r²SCAN run on tetragonal cesium lanthanum palladium silicide (CsLaPd4Si4) (space group P4/mmm) finished: density = 6.08 g/cm³, energy above competing phases = 108 meV/atom, cohesive energy = 4.58 eV/atom, states at Fermi level = 0.66 per eV per atom
r²SCAN run on monoclinic ruthenium tantalum oxide (RuTaO5) (space group P2_1/c) finished: volume = 11.3 Å³/atom
r²SCAN run on hexagonal scandium gallium boride (Sc3GaB4) (space group P-6m2) finished: magnetic moment = 0.00 μB/atom
r²SCAN run on rhombohedral KSiF5 (space group R3m) finished: formation energy = -3.38 eV/atom
r²SCAN run on Mg2Cu3Si-type Co3Mn2Ge finished: largest atomic moment = 3.84 μB, size of the spin polarisation at Fermi level = 62 %, lead of parallel spins over the best other order = 22 meV per magnetic atom
optB86b-vdW run on tetragonal CuBiSrO2S (space group P4/nmm) finished: density = 6.60 g/cm³, energy above competing phases = 46 meV/atom, states at Fermi level = 0.16 per eV per atom
r²SCAN+rVV10 run on Na2ZnH2Te (space group Imm2) finished: formation energy = -0.49 eV/atom
r²SCAN+rVV10 run on monoclinic titanium tungsten oxide (TiWO5) (space group C2/m) finished: bulk modulus = 93 GPa
r²SCAN run on tetragonal Sc7GeN5(001) (space group P4mm) finished: surface energy = 0.54 J/m2
HSE06 run on Ba2BiInS5 (space group Cmc21) finished: calculated band gap = 2.27 eV [expt.: band gap 1.55 eV (UV-vis-NIR optical absorption)]
r²SCAN run on trigonal calcium nitride (space group P-3m1) finished: bulk modulus = 69 GPa
r²SCAN+rVV10 run on eulytine (bismuth orthosilicate) finished: mean surface energy of the equilibrium shape = 1.05 J/m², flatness of the equilibrium shape = 1, elongation of the equilibrium shape = 1, sphericity of the equilibrium shape = 0.95, formation energy of a 5 nm particle = -2.111 eV per atom